Calculated properties

| Compound | Space group | System | Method | Remark | Result | lab value |
|---|---|---|---|---|---|---|
| tetragonal In3Rh2Ru | I4/mmm, no. 139 | - | r2SCAN | - | N(E) within ~0.4 eV of EF 0.301 states/eV per atom | - |
| SnC6Si | Amm2 | +1% uniaxial strain along [010] | r2SCAN+rVV10 | - | a 2.528 Å; b lattice parameter 7.384 Å; c 13.53 Å; ρ 2.879 g/cm^3; average nearest-neighbour interatomic distance 1.543 Å; min. Sn–1NN distance 2.215 Å | - |
| triclinic C8H12S4 | P-1, no. 2 | - | r2SCAN+D3(BJ)-ATM | doubtful | average electron effective mass 2.48 m0 | - |
| rhombohedral Pt3PdNb6Ta6 | R3, no. 146 | - | r2SCAN | - | formation enthalpy -0.39 eV/atom | - |
| triclinic C2F6Hg2O6S2 | P-1, no. 2 | at 1.5 gigapascals | optB88-vdW | doubtful | average electron effective mass 6.30 m0 | - |
| chalcopyrite CdSiAs2 | I-42d | - | PBEsol | - | volume per atom 23.8 Å³ per atom | - |
| monoclinic MoZrTi2C4 | C2/m, no. 12 | - | r2SCAN+D3(BJ) | - | N(E) within ~0.2 eV of EF 0.325 states/eV per atom | - |
| Nb2BiS6 | C2/m | -0.5% biaxial strain in the (001) plane | r2SCAN | - | a 11.54 Å; b lattice parameter 4.802 Å; c 8.430 Å; ρ 4.620 g/cm^3; average nearest-neighbour interatomic distance 2.452 Å; min. Nb–1NN distance 2.394 Å | - |
| tetragonal GaFeCu2Se4 | I-42m, no. 121 | - | r2SCAN | - | N(E) within ~0.2 eV of EF 0.362 states/eV per atom; spin polarization P close to the Fermi level -7.24 %; maximum spin magnetic moment on a single atom 3.394 μ_B | - |
| monoclinic AgLa2As2O | C2/m, no. 12 | under uniaxial strain of +0.8% in the [001] direction | PBEsol | - | E(ε) − E(0) 0.199 meV atom⁻¹; applied uniaxial stress (σ > 0 for tension) 0.403 GPa | - |
| monoclinic C2HgN2Te2 | C2/m, no. 12 | - | r2SCAN+D3(BJ) | - | volume per atom 25.1 Å³ per atom | - |
| monoclinic C13H10P4O5 | C2, no. 5 | - | HSE06+D3(BJ) | - | computed energy gap 3.01 eV | - |
| PtFe2CoNi | P4mm | - | r2SCAN | - | N(E) within ~0.2 eV of EF 0.644 states/eV per atom; spin polarization P close to the Fermi level -52.70 %; maximum spin magnetic moment on a single atom 3.192 μ_B | - |
| orthorhombic As2S3 | Pnma, no. 62 | lattice fixed to that of Sb2S3 | r2SCAN+D3(BJ) | - | computed energy gap 0.84 eV | unstrained As2S3 (amorphous): optical gap = 2.35 eV |
| Ga4AlAs2Sb3 | Imm2 | - | r2SCAN | - | formation enthalpy -0.31 eV/atom | - |
| trigonal In2Ag2MgSr | P-3m1, no. 164 | -0.5% biaxial strain parallel to (0001) | r2SCAN | - | volume per atom 24.7 Å³ per atom | - |
| rock-salt InP | Fm-3m | at 1 GPa | vdW-DF3-opt2 | - | computed energy gap 0.00 eV | InP (cubic, F-43m) at ambient pressure: band gap = 1.34 eV (293 K) |
| tetragonal Co8Pt | I4/mmm, no. 139 | - | PET-OMat-S (machine-learned potential) | - | isotropic shear modulus μ (Hill approximation) 93.14 GPa; Young's modulus E in the Hill approximation 236.1 GPa; C11 324.2 GPa; C12 54.41 GPa; C13 132.0 GPa; C33 239.0 GPa | - |
| trigonal ZnMn3SeTe3 | P3m1, no. 156 | - | HSE06 | - | net magnetic moment μ 1.87 μB/atom | - |
| ErCr2Ga2 | I4/mmm | - | PBEsol | - | computed energy gap 0.00 eV | - |
| Y2ZnMnO6 | C2/m | spins ferromagnetic | optB88-vdW | - | net magnetic moment μ 0.30 μB/atom | - |
| MnCo3 | P-6m2 | - | LDA | - | net magnetic moment μ 0.47 μB/atom | Co0.75Mn0.25 (alloy, Fm-3m): saturation moment per atom = 0.5 μB (magnetisation) |
| hexagonal CrTiP | P-62m, no. 189 | - | r2SCAN | - | volume per atom 12.6 Å³ per atom | volume = 12.96 Å³/atom (diffraction) |
| tetragonal Hg2Cd2MgSe5 | I-4m2, no. 119 | +1.6% biaxial strain parallel to (001) | revM11 | doubtful: the k-mesh, or the interpolation on it, may be too coarse | computed energy gap 5.92 eV | - |